Computed values

At the PBE+U level, ZrHf2GeO8 (space group Pmm2) shows a CBM effective mass of 0.78 m_0.
At the DFT (LDA) level, the (010) surface of β-Ga2Se3 (space group Cc) (6.0 Å film) shows an electron affinity (EA) of 4.34 eV.
At the DFT-PBE level, a v$_{\mathrm{Ca}}$[0] center in Cu$_{5}$Ca (space group P6/mmm, #191) (36-atom cell) shows a density of states within about 0.4 eV of the Fermi energy of 0.367 states/eV per atom.
According to DFT-PBEsol, a Sb$_{\mathrm{Bi}}$ center in BiGaCu$_{2}$ (space group P$\bar{6}$m2, #187) (1 in 8) has a substitution energy E$_{sub}$ of -0.38 eV.
According to DFT-PBEsol, a neutral Fe vacancy in LaFe4Sb12 (space group Im-3) (34-atom cell) (remark: doubtful) has a total spin moment per cell of 0.001 μ_B and a maximum local spin moment of 0.002 μ_B.
According to DFT-r2SCAN, a neutral Ru vacancy (site 1 of 3) in WRu3O8 (space group Pmmm) (24-atom cell) has a mean outward relaxation of the nearest neighbours around the defect of 0.226 angstrom and a maximum host-atom displacement of 0.280 angstrom.
According to DFT-PBE, Ta2O5 (space group Pmmn) has an average volume per atom of 14.1 Å3/atom. In the lab, Ta2O5 (Pmmm) shows a volume of 12.73 Å³/atom (diffraction).
At the DFT-PBEsol level, a (11$\bar{2}$0)-oriented ordered AlP$_{0.5}$As$_{0.5}$ surface (space group R3m, #160) (6.0 Å film) (remark: doubtful: it includes the strain energy of another functional's geometry) shows a surface energy σ of 0.94 J/m².
At the Stillinger-Weber (force field) level, ordered Hg$_{0.75}$Zn$_{0.25}$Se$_{0.25}$S$_{0.25}$Te$_{0.5}$ (space group Cm, #8) shows an average volume per atom of 28.4 Å3/atom.
At the optB88-vdW level, a (100)-oriented WV surface (space group Cmmm, #65) (10.8 Å film) shows a work function of 4.32 eV.
At the DFT-PBEsol level, a Fe$_{\mathrm{Ga}}$ center in GaIn$_{2}$P$_{2}$Sb (space group P3m1, #156) (1 in 4) (remark: doubtful: the moment doesn't fit the electron count, so bands are partly filled on this k-mesh) shows a total spin moment per cell of 3.213 μ_B and a maximum local spin moment of 2.720 μ_B.
At the DFT-r2SCAN level, zinc-blende SiGe (space group F-43m) (remark: doubtful: it includes the strain energy of another functional's geometry) shows an enthalpy of mixing ΔH$_{mix}$ with respect to pure Fd$\bar{3}$m silicon and Fd$\bar{3}$m germanium of 22.75 meV per atom.
According to PBE+D3(BJ), a S$_{\mathrm{Cl}}$ center in TaAsCl (space group P$\bar{6}$m2, #187) (1 in 8) has a density of states within about 0.4 eV of the Fermi energy of 0.463 states/eV per atom.
According to DFT (LDA), a nanosheet of VScAs$_{2}$Br$_{2}$ (space group Pm, #6) (2 layers) (remark: doubtful) has an electron affinity (EA) of 4.67 eV.
According to DFT-PBE, the (101) surface of PtGe4 (space group P4/nbm) (7.6 Å film) (remark: doubtful: it includes the strain energy of another functional's geometry) has a surface energy σ of 0.47 J/m².
According to DFT-PBE, a (11$\bar{2}$0)-oriented AlWN$_{2}$ surface (space group P3m1, #156) (4.5 Å film) has a computed band gap of 0.00 eV.